tetragonal CsO2 (I4/mmm)
functional: r²SCAN
remark: in its own antiferromagnetic order
net magnetic moment μ: 0.00 μB per atom

cubic GaV₄Se₈
functional: r²SCAN
a: 10.207 angstrom
observed: a = 10.135 Å (diffraction)

LiI (Fm3̄m)
functional: r2SCAN+rVV10
heat of formation: -1.36 eV atom⁻¹
observed: formation enthalpy -64.8 kcal/mol, or -1.41 eV/atom (single crystal, 298 K)

tetragonal BaWO₄
functional: B3LYP
static relative permittivity: 8.9
observed: static permittivity 8.2 (ceramic, microwave)

C14 Laves phase TiCr₂
functional: AM05
isotropic shear modulus: 77.4 GPa
effective isotropic Young modulus Y: 207 GPa
Poisson coefficient ν in the isotropic approximation: 0.338
elastic constant C11: 339 GPa
elastic constant C12: 150 GPa
elastic constant C13: 158 GPa

rock salt NaF (Fm3̄m)
functional: PBE0
a: 4.636 angstrom
observed: a = 4.633 Å (cubic, 298 K, asymmetric X-ray film method)

Cs₂HgSe₂ (Pbam)
functional: r2SCAN-L
average volume per atom: 41.6 Å³/atom
observed: volume 39.83 Å³/atom (100 K, diffraction)

hcp Ho (P6₃/mmc)
functional: PBEsol
remark: 4f moments left out
net magnetic moment μ: 0.00 μB per atom
observed: saturation moment per atom 10.34 μB (magnetization)

VOCl (Pmmn)
functional: BLYP
remark: it relaxed far from the starting structure
calculated band gap: 0.00 eV
observed: band gap 2.0 eV (orthorhombic layered oxyhalide (FeOCl type), optical absorption)

m-ZrO₂
functional: PBE
heat of formation: -3.42 eV atom⁻¹
observed: formation enthalpy -261.5 kcal/mol (monoclinic, 298 K)

LiBa₄Ga₅Se₁₂ (P4̄2₁c)
functional: AM05
heat of formation: -1.22 eV atom⁻¹

Ga2Sn2S5 (Pna21)
functional: OFR2
heat of formation: -0.63 eV atom⁻¹

CrSb₂ (Pnnm)
functional: LAK
a: 6.238 angstrom
b lattice parameter: 7.143 angstrom
lattice constant c: 3.383 angstrom
observed: a = 6.025, b = 6.871 Å (marcasite, X-ray diffraction, on the paper's own axes)

perovskite PrScO₃
functional: revPBE
remark: of the electrons alone, at long wavelengths
RI: 2.21
birefringence: 0.0602
observed: PrScO3 (Pnma): refractive index 2.2 (film, ellipsometry at 400 nm)

cotunnite-type PbBr₂, structure relaxed with r2SCAN+rVV10
functional: evGW0
calculated band gap: 4.78 eV
observed: band gap 4.1 eV (8 K, two-photon excitation spectroscopy)

TlCr₅Se₈ (C2/m)
functional: PBEsol
average volume per atom: 19.5 Å³/atom
observed: volume 20.76 Å³/atom (diffraction)